DFT results

At the r2SCAN+rVV10 level, Cs4Ga2Se5 in P-1 shows a volume per atom of 35.4 Å3/atom. When it is measured, the volume is 36.44 Å³/atom (diffraction). At the r2SCAN+U level, Li3TiV2O6 in P-1 shows a mean atoms-in-molecules (AIM) basin volume for Li of 2.9 Å3, a mean atoms-in-molecules (AIM) basin volume for Ti of 6.8 Å3, a mean atoms-in-molecules (AIM) basin volume for V of 8.2 Å3 and a mean atoms-in-molecules (AIM) basin volume for O of 12.7 Å3. At the r²SCAN level, Sr$_4$ScTi$_3$O$_{12}$ in No. 229 shows an occupation n_3d per Sc atom of 1.3, a centre of gravity of the occupied Sc 3d states with respect to the Fermi energy of -2.61 eV, an occupation n_3d per Ti atom of 2.0, a centre of gravity of the occupied Ti 3d states with respect to the Fermi energy of -3.16 eV, an occupation n_2p per O atom of 5.0 and a centre of gravity of the occupied O 2p states with respect to the Fermi energy of -2.03 eV. At the r²SCAN level, Na$_3$CrV$_2$S$_6$ in No. 12 shows a nearest-neighbour Cr–S distance of 2.43 angstrom, a nearest-neighbour V–S distance of 2.44 angstrom and a nearest-neighbour Na–S distance of 2.82 angstrom. At the r2SCAN shifted to the HSE06 gap level, Sb$_2$OSe$_2$ in No. 36 shows a static refractive index n(0) of 3.84, an ε$_∞$ of 14.7, a RI at 589 nm of 4.69, a long-wavelength birefringence of 0.486, a birefringence (λ = 589 nm) of 0.540 and an optical absorption edge at 1 μm⁻¹ (direct transitions only) of 1.13 eV. At the r2SCAN+rVV10 level, Ba3IrCl2 (barium iridium chloride) in C2/m shows an interband contribution to ε$_2$ at 0.5 eV of 8.9, an interband contribution to ε$_2$ at 0.75 eV of 3.0, an interband contribution to ε$_2$ at 1 eV of 2.7, an interband contribution to ε$_2$ at 1.25 eV of 1.4, an interband contribution to ε$_2$ at 1.5 eV of 1.4 and an interband contribution to ε$_2$ at 2 eV of 2.9. According to r²SCAN, Ba$_3$PdGa$_2$ in No. 15 has a mean atoms-in-molecules (AIM) charge on Ba of 1.07 e, a mean atoms-in-molecules (AIM) charge on Pd of -1.31 e and a mean atoms-in-molecules (AIM) charge on Ga of -0.95 e. At the r2SCAN+rVV10 level, Rb$_2$SeS$_2$ in No. 36 shows an electron DOS mass m$_{de}$ of 0.96 m0, a N$_c$ at room temperature of 2.3e+19 cm⁻³, an energy separation between the two lowest conduction bands of 0.90 eV, a m$_h$* of 3.4 m0, a m$_h$* (DOS) of 4.7 m0 and a 300 K effective density of valence-band states N$_V$ of 2.5e+20 cm⁻³. According to r²SCAN, La$_2$Pd$_3$AuSn$_2$ in No. 156 has a ratio of absorption cross-section to particle volume for a small sphere suspended in water at wavelengths of 400 to 700 nm of 20 μm²/μm³ and a ratio of absorption cross-section to particle volume for a small sphere suspended in water at wavelengths of 700 to 1350 nm of 9.8 μm²/μm³. According to r²SCAN, Pd$_4$InGa$_3$ in No. 146 has a main component V$_{zz}$ of the EFG tensor at In of -8.82 ×10²¹ V/m², an EFG asymmetry parameter η at the In site of 0.00, an absolute value of the nuclear quadrupole coupling constant of indium of 165 MHz, a highest NQR transition frequency for In of 27.4 MHz, a main component V$_{zz}$ of the EFG tensor at Ga of -6.40 ×10²¹ V/m² and an EFG asymmetry parameter η at the Ga site of 0.16. At the r²SCAN level, elemental tin (Sn) in No. 87 shows an energy width ΔE of the hyperbolic window of 0.00 eV and a mean interband ε″ (800–2500 nm) of 81. At the r²SCAN level, LaIr2GeP in P4/nmm shows a formation energy per atom of -0.98 eV/atom.